Computed values

GeO4Sn3 (P4mm) by rVV10 -> computed band gap 0.71 eV
barium zirconium sulfide (P63/mmc) by PET-OMat-S (machine-learned potential) -> elastic constant C11 74.03 GPa, elastic constant C12 30.97 GPa, elastic constant C13 13.17 GPa, elastic constant C33 93.76 GPa, elastic constant C44 -9.86 GPa
Au2Cu (P-3m1), +0.75% biaxial strain in the (0001) plane by DFT-PBEsol -> density of states within about 0.2 eV of the Fermi level 0.295 states/eV per atom, mean Fermi velocity 11.09 10⁵ m/s
LiMg (P-6m2), +1.5% biaxial strain in the (10-10) plane, other dimensions held by DFT-PBEsol -> density of states within about 0.2 eV of the Fermi level 0.485 states/eV per atom, mean Fermi velocity 8.266 10⁵ m/s, energy relative to the unstrained cell 1.545 meV/atom, mean in-plane stress, positive in tension 0.784 GPa
Co6TaW (P-6m2), (0001) in-plane biaxial strain of +1.5% by rSCAN -> density of states within about 0.2 eV of the Fermi level 0.882 states/eV per atom
Hf2ZrSe5Te (Cm), -1.5% biaxial strain in the (100) plane by optB88-vdW -> computed band gap 0.00 eV
lead(II) oxide (P4/nmm) by rVV10 -> density 8.915 g/cm³, mean distance to the nearest neighbour 2.364 Å, lattice constant a 4.081 Å, lattice constant c 4.993 Å, mean distance from the Pb site to its 4 nearest neighbours 2.364 Å [measured: density = 9350 kg/m³ (red, 298 K), a = 3.973, c = 5.019 Å (litharge (tetragonal, B10))]
MoO6W (P4/nmm), (110) in-plane biaxial strain of -0.5% by HSE06@PBE -> computed band gap 1.43 eV
CdS2Zn (P3m1), uniaxially strained by -2.4% along [0001] by HSE06@PBE -> computed band gap 2.55 eV
AsGa3PSb (P3m1) by PET-OMat-S (machine-learned potential) -> bulk modulus 55 GPa
GaInSc2Se6 (R3), (0001) in-plane biaxial strain of +1% by SevenNet-0 (machine-learned potential) -> energy relative to the unstrained cell 1.387 meV/atom, mean in-plane stress, positive in tension 0.890 GPa
CaSnHf2O6 (P4/mmm) by DFT-PBEsol -> lowest optical phonon at the zone centre (negative if imaginary) -166.4 cm⁻¹, mean electronic relative permittivity 5.804, long-wavelength refractive index (mean over directions) 2.409, birefringence (extraordinary less ordinary index) -0.077
InAl2GaSe6, sheet, +2.4% biaxial strain in its plane by PET-OMat-S (machine-learned potential) -> energy relative to the unstrained cell 9.204 meV/atom, mean in-plane stress, positive in tension 2.071 N/m
Au3Ni3Sn2 (P-6m2) by DFT-PBEsol -> lattice constant a 5.852 Å, lattice constant c 4.252 Å, density 13.22 g/cm³, mean distance to the nearest neighbour 2.688 Å
Ni4TiSiO8 (F-43m) by mBJ -> computed band gap 3.37 eV
indium monosulfide (Pnnm), initial symmetry Pnnm by DFT-PBEsol -> volume 22.9 Å³/atom [measured: volume = 23.29 Å³/atom (diffraction)]
rhombohedral bismuth (R-3m) by BLYP (remark: doubtful: it relaxed to a cell whose proportions differ from the given one's by over 8%) -> density of states within about 0.2 eV of the Fermi level 0.106 states/eV per atom
CSiTaZr (R3m) by DFT-r2SCAN -> formation energy -0.59 eV/atom
FeMoSi2 (P21), +1.5% shear strain between [010] and [100] by DFT-PBE -> magnetic moment 0.17 μB/atom
Ba2CaTi3O9 (Cmmm) by DFT-r2SCAN (remark: doubtful) -> hole mass (harmonic mean over directions) 1.191 m_e
CdHg4Te5 (I-4m2) by Stillinger-Weber (force field) (remark: without LO-TO splitting) -> highest zone-center phonon 193 cm-1 [measured: Hg0.8Cd0.2Te (alloy, F-43m): highest zone-centre phonon = 153.7 cm⁻¹ (film, 30 K, far-infrared reflectivity)]
orthorhombic tridymite (SiO2) (C2221) by rSCAN -> computed band gap 6.06 eV [measured: SiO2 (phase not stated): band gap = 9.0 eV (300 K)]
CNSn2Ti4 (P-3m1) by PET-OMat-S (machine-learned potential) -> formation energy -0.94 eV/atom
MoSSeTe2V (P3m1), P = 1.5 GPa by WC -> magnetic moment 0.12 μB/atom
AlC2Ta3 (P63/mmc) by PET-OMAD-S (machine-learned potential) -> formation energy -0.63 eV/atom
Ge2Si3Sn (P3m1), +1% (0001) biaxial strain, out-of-plane dimension fixed by PET-MAD-S 1.6 (machine-learned potential) -> lowest optical phonon at the zone centre (negative if imaginary) 59.14 cm⁻¹
CoBrCl, sheet by DFT-r2SCAN -> lowest optical phonon at the zone centre (negative if imaginary) 80.84 cm⁻¹
Ge2STe (Cm) by DFT-r2SCAN -> lattice constant a 7.700 Å, lattice constant b 4.002 Å, lattice constant c 13.31 Å, density 5.111 g/cm³, mean distance to the nearest neighbour 2.585 Å, β of the conventional cell 105.0 °
LaB6 (Pm-3m) by DFT (LDA) -> bulk modulus 188 GPa [measured: bulk modulus = 173 GPa (CaB6 type)]
AlGaIn2Sb4 (R3m) by DFT-PBE -> computed band gap 0.00 eV
Al3PAs2 (Cm) by PBE+D3 (remark: doubtful: it includes the strain energy of another functional's geometry) -> formation energy -0.53 eV/atom
Al4SSe2Te (P3m1) by PBE+D3(BJ) -> volume 25.1 Å³/atom